Computed values

| Formula | Space group | Case | Theory | Remark | Result | experiment |
|---|---|---|---|---|---|---|
| rhombohedral ordered MgS0.6Se0.4 | R3m | - | PBE | - | volume per atom 24.5 Å^3/atom | - |
| Bi4S3Te3 | R3m | - | PBE+D3(BJ) | - | lattice parameter a 4.187 Å; lattice parameter c 57.68 Å; theoretical density 7.479 g/cm3; average nearest-neighbour interatomic distance 2.953 Å; shortest S–neighbor distance in the first coordination shell 2.774 Å; d_max from S to its first coordination shell 3.005 Å | - |
| SiGe | Pmna | - | LDA | without LO-TO splitting | top zone-centre optical mode 491 cm-1 | Si0.5Ge0.5 (diamond-type random alloy, Fd-3m): highest zone-centre phonon = 490 cm⁻¹ (film, 300 K, Raman scattering) |
| tetragonal LaMnFeGe2 | I-4m2 | uniaxial [110] strain of +4.5% | PBEsol | - | near-Fermi-level density of states (DOS, window half-width ≈ 0.2 eV) 1.173 states/eV per atom; spin polarization near the Fermi level -20.05 %; largest atomic spin magnetic moment 2.807 μB | - |
| PbS | P63/mmc | - | mBJ | - | mh* (harmonic average over directions) 0.365 m0 | PbS (Fm-3m): hole mass = 0.1 m_e (approximate) |
| paratellurite (TeO2) | - | - | optB88-vdW | - | effective mass of electrons 0.76 m0 | - |
| perovskite SrFeO3 | - | alternating spin-up and spin-down (111) planes | PBE | - | near-Fermi-level density of states (DOS, window half-width ≈ 0.4 eV) 0.318 states/eV per atom; largest atomic spin magnetic moment 2.791 μB | SrFeO3 (cubic perovskite, Pm-3m): ordered moment = 2.7 μB (for Fe, spiral order, near-stoichiometric oxygen) |
| Ba2OsGaO6 | Fm-3m | - | PBEsol | not the ground state | νH 0.281; polycrystalline longitudinal sound velocity 5.874 km/s; isotropic aggregate VS 3.240 km/s; ΘD (elastic) 461.8 K | - |